Computed values

| crystal | symmetry | lab value | functional | remark | ω_max(Γ) [cm^-1] |
|---|---|---|---|---|---|
| Ga4Bi2O9 | #55 | highest zone-centre phonon = 851 cm⁻¹ (powder, FTIR absorption peak) | DFT-r2SCAN | has imaginary modes; without LO-TO splitting | 865 |
| Sr3SiO5 | P4/ncc | - | DFT-r2SCAN | without LO-TO splitting | 993 |
| RbC2N7O6 | #2 | - | DFT-r2SCAN | without LO-TO splitting | 1658 |
| ZnBa2F8 | #12 | - | DFT-r2SCAN | has imaginary modes; without LO-TO splitting | 554 |